{"formula": "Ba2Si3O8", "sg": "C2/m, #12", "xc": "MACE-MPA-0 (machine-learned potential)", "formation energy [eV/atom]": -2.85, "experiment": "Ba2Si3O8 (P21/c): formation enthalpy -4194 kJ/mol, or -3.344 eV/atom (298 K, calorimetry)"}
{"formula": "intermetallic FeIn12", "sg": "Im-3, #204", "xc": "r2SCAN", "formation energy [eV/atom]": 0.06}
{"formula": "orthorhombic AgCNS", "sg": "Pnnm, #58", "xc": "LAK", "remark": "doubtful: it includes the strain energy of another functional's geometry", "formation energy [eV/atom]": 0.07, "experiment": "AgCNS (C2/c): formation enthalpy 21 kcal/mol, or 0.228 eV/atom"}
{"formula": "TeSbCl", "sg": "P3m1, #156", "xc": "rev-vdW-DF2", "formation energy [eV/atom]": -0.54}
{"formula": "Bi2Si2O7", "sg": "Fd-3m, #227", "xc": "HSE06", "formation energy [eV/atom]": -1.86}
{"formula": "silver gold indium antimonide Ag7AuIn2Sb", "sg": "Cm, #8", "xc": "r2SCAN", "formation energy [eV/atom]": -0.02}
{"formula": "ordered GeS0.5Se0.5", "sg": "R3m, #160", "xc": "LDA", "formation energy [eV/atom]": -0.24}
{"formula": "intermetallic TiTaIrNi5", "sg": "Pmm2, #25", "xc": "HSE06", "formation energy [eV/atom]": -0.43}
{"formula": "Ti4Cu3", "sg": "I4/mmm", "xc": "PET-OMAD-S (machine-learned potential)", "formation energy [eV/atom]": -0.13}
{"formula": "Mg3Se2S", "sg": "Pm, #6", "xc": "PET-OMAD-S (machine-learned potential)", "formation energy [eV/atom]": -1.28}
{"formula": "Eu2MgH6", "sg": "P-3m1", "xc": "MACE-MPA-0 (machine-learned potential)", "formation energy [eV/atom]": -0.54}
{"formula": "PbMn2F6", "sg": "P-31m", "xc": "SCAN", "remark": "doubtful: it includes the strain energy of another functional's geometry", "formation energy [eV/atom]": -2.75}
{"formula": "thallium copper nickel chloride Tl2CuNiCl6", "sg": "P-3m1, #164", "xc": "TM", "remark": "doubtful: it includes the strain energy of another functional's geometry", "formation energy [eV/atom]": -0.86}
{"formula": "titanium niobium silicide Ti3NbSi2", "sg": "Cmme, #67", "xc": "r2SCAN", "formation energy [eV/atom]": -0.71}
{"formula": "zirconium nickel palladium silicide ZrNiPdSi2", "sg": "I-4m2, #119", "xc": "r2SCAN", "formation energy [eV/atom]": -0.80}
{"formula": "cadmium thallium aluminum chloride Cd2TlAlCl4", "sg": "Cm, #8", "xc": "rSCAN", "remark": "doubtful: it includes the strain energy of another functional's geometry", "formation energy [eV/atom]": -1.08}
{"formula": "SiNiGe", "sg": "Pnma, #62", "xc": "PBEsol", "formation energy [eV/atom]": -0.19}
{"formula": "Zn3PbSe3Te", "sg": "Pmm2, #25", "xc": "TM", "remark": "doubtful: it includes the strain energy of another functional's geometry", "formation energy [eV/atom]": -0.41}
{"formula": "manganese nickel molybdenum oxide Mn2NiMoO6", "sg": "R3, #146", "xc": "r2SCAN", "remark": "doubtful", "formation energy [eV/atom]": -1.85}
{"formula": "CrV2ZnN", "sg": "P4/mmm", "xc": "PBEsol", "formation energy [eV/atom]": -0.48}
{"formula": "ScPtCoCu", "sg": "Pmmm", "xc": "optB88-vdW", "remark": "doubtful: it includes the strain energy of another functional's geometry", "formation energy [eV/atom]": -0.55}
{"formula": "intermetallic Ru3Pt2Ag", "sg": "Cm, #8", "xc": "SevenNet-0 (machine-learned potential)", "formation energy [eV/atom]": 0.21}
{"formula": "BeHg2SeTe2", "sg": "P3m1, #156", "xc": "TM", "formation energy [eV/atom]": -0.06}
{"formula": "intermetallic PtRhNiAl3", "sg": "P4mm, #99", "xc": "SevenNet-l3i5 (machine-learned potential)", "formation energy [eV/atom]": -0.92}